Computed values

ordered CdS0.5Se0.5 (R-3m), -1.6% biaxial strain in the (0001) plane | PET-OMat-S (machine-learned potential) | strain energy per atom: 4.181 meV/atom | mean in-plane normal stress in the tension-positive convention: -1.919 GPa
Ni2AgCuIn2 (Amm2) | MACE-MPA-0 (machine-learned potential) | formation energy: 0.01 eV per atom
VNi3Te8, two-dimensional (2D) nanosheet, +0.75% biaxial strain in its plane | LDA | magnetization M: 0.09 Bohr magnetons per atom
GaAlNAs (P3m1), +1% biaxial strain in the (0001) plane | SevenNet-0 (machine-learned potential) | strain energy per atom: 1.369 meV/atom | mean in-plane normal stress in the tension-positive convention: 1.289 GPa
rutile magnesium fluoride (P4_2/mnm), -1.5% biaxial strain in the (001) plane | PBE | strain energy per atom: 3.428 meV/atom | mean in-plane normal stress in the tension-positive convention: -2.784 GPa
Li3Zn (Fm-3m), on the lattice of Li3Au | vdW-DF2 | lowest zone-center optical phonon frequency (negative if imaginary): 140.5 cm^-1
InBP2 (P3m1) | LDA (remark: without LO-TO splitting) | highest optical phonon frequency at Γ: 711 cm^-1
WMnO4 (Cmmm) | PBEsol | magnetization M: 0.71 Bohr magnetons per atom
ordered Hf0.75Ti0.25O2 (C222) | PBEsol | mean atomic volume: 13.2 A^3/atom
CdSnO2 (P4mm), at 1 GPa | rev-vdW-DF2 | effective mass of electrons: 0.36 m0
ScSbSe2Te, two-dimensional (2D) nanosheet, +1% biaxial strain in its plane | HSE06 | calculated minimum direct energy gap: 1.129 eV
CsCl-type CdY | r²SCAN | mean atomic volume: 26.1 A^3/atom; vs experiment: volume 25.72 Å³/atom (diffraction)
VReSe2S2, sheet, +1% uniaxial strain in its plane, at right angles to a shortest lattice vector | PBE | strain energy per atom: 0.916 meV/atom | uniaxial stress (tension positive): 1.062 N/m
SnSi3 (R-3m) | PET-OMAD-S (machine-learned potential) | lowest zone-center optical phonon frequency (negative if imaginary): -79.26 cm^-1
ordered Mg0.375Zn0.625O (P3m1), +2% uniaxial strain along [1-100] | PBEsol | lattice parameter a: 3.299 Å | c lattice constant: 20.53 Å | calculated density: 4.595 g/cc | mean nearest-neighbour distance: 1.977 Å | shortest Zn–X distance (X in the first shell): 1.979 Å | maximum first-shell Zn–neighbour separation r_max: 1.995 Å
L12 Pt3Sn, at 7.5 GPa | MACE-MPA-0 (machine-learned potential) | lowest zone-center optical phonon frequency (negative if imaginary): 92.79 cm^-1
In3Te2S (I4/mmm) | MACE-MPA-0 (machine-learned potential) | lowest zone-center optical phonon frequency (negative if imaginary): -67.45 cm^-1
GeSSe, sheet, +1.6% biaxial strain in its plane | PBEsol | strain energy per atom: 4.235 meV/atom
Ge2Bi2Te5 (Cm) | PBE (remark: doubtful: the gap is so narrow that the bands may be inverted) | effective mass of electrons: 0.10 m0
SrCaTi2O6 (I-42m) | PW91 | calculated band-gap energy: 2.33 eV
Ga5InN6 (P3m1), +0.5% biaxial strain in the (0001) plane | r²SCAN | lattice parameter a: 3.254 Å | c lattice constant: 15.87 Å | calculated density: 6.247 g/cc | mean nearest-neighbour distance: 1.959 Å | shortest N–X distance (X in the first shell): 1.925 Å | maximum first-shell N–neighbour separation r_max: 2.180 Å
ordered Sn0.375Ge0.375Si0.25 (P3m1) | PET-OMat-S (machine-learned potential) | Voigt–Reuss–Hill shear modulus: 27.61 GPa | Hill Young's modulus E_H: 69.71 GPa | elastic constant C11: 83.27 GPa | elastic constant C12: 27.46 GPa | elastic constant C13: 29.37 GPa | elastic constant C33: 103.8 GPa
PbBeS2 (R-3m) | PBEsol (remark: without LO-TO splitting) | highest optical phonon frequency at Γ: 326 cm^-1
CdIn2SiO6 (P-6m2) | MACE-MPA-0 (machine-learned potential) | formation energy: -1.67 eV per atom
AuNiPdSn (P3m1), +2.4% biaxial strain in the (11-20) plane | r²SCAN | near-Fermi-level density of states (DOS, window half-width ≈ 0.2 eV): 0.463 states/eV per atom | average Fermi velocity: 5.090 10⁵ m/s
CuRuCoNi (F-43m) | PBEsol | calculated density: 10.01 g/cc | mean nearest-neighbour distance: 2.478 Å | lattice parameter a: 5.722 Å | mean distance between the copper site and the 8 closest atoms: 2.478 Å
rock-salt RbCl (Fm-3m) | PBE+D3(BJ) | mean atomic volume: 35.7 A^3/atom; vs experiment: volume 35.60 Å³/atom (diffraction)
hafnium disulfide (HfS2), two-dimensional (2D) nanosheet, +3% uniaxial strain in its plane, at right angles to a shortest lattice vector | r²SCAN+rVV10 | strain energy per atom: 8.769 meV/atom | uniaxial stress (tension positive): 2.497 N/m
WGeSi (I4mm) | SevenNet-l3i5 (machine-learned potential) (remark: without LO-TO splitting) | highest optical phonon frequency at Γ: 411 cm^-1
SnSb2S2Te2, two-dimensional (2D) nanosheet, -0.5% biaxial strain in its plane | PET-OMAD-S (machine-learned potential) (remark: without LO-TO splitting) | highest optical phonon frequency at Γ: 239 cm^-1
defect chalcopyrite cadmium gallium selenide (I-4), -0.5% biaxial strain in the (001) plane | PBE | mean atomic volume: 26.9 A^3/atom; vs experiment: unstrained CdGa2Se4 (I-4): volume 25.28 Å³/atom (diffraction)
beta-cobalt | LDA | Debye characteristic temperature from elastic data: 558.5 K; vs experiment: Debye temperature 410 K (cubic)